Computed values

rhombohedral sodium azide; PBEsol+D3(BJ); theoretical Eg^dir: 4.418 eV
B6As in R-3m; HSE06 hybrid DFT; theoretical Eg^dir: 3.577 eV [measured: B6As (R-3m): smallest direct gap 3.46 eV (film, room-temperature spectroscopic ellipsometry)]
CaPbF6 (calcium hexafluoroplumbate(IV)) in #225; vdW-DF-C09; theoretical Eg^dir: 3.147 eV
BeTe (beryllium telluride) in #216, at 1.5 GPa; HSEsol; theoretical Eg^dir: 4.451 eV [measured: BeTe (F-43m) at ambient pressure: smallest direct gap 4.1 eV (298 K)]